InAl2P3 (space group Imm2) by GW (G0W0 from PBEsol) => calculated electronic band gap 2.20 eV
daubréelite (iron chromium sulfide), under 10 GPa by PBE => mean atomic volume 15.7 Å³ per atom; vs expt.: FeCr2S4 (Fd-3m) at ambient pressure: volume 17.83 Å³/atom (diffraction)
In3GaSe3S (space group P3m1), -1% biaxial strain in the (0001) plane by rVV10 (remark: doubtful: the gap is so narrow that the bands may be inverted) => direction-averaged hole mass m$_{h}$ (harmonic mean) 0.093 m_0
VS$_{2}$ (vanadium disulfide), nanosheet, uniaxial strain ε$_{yy}$ = -3%, y in-plane and ⊥ shortest lattice vector by LDA => magnetic moment 0.13 μB/atom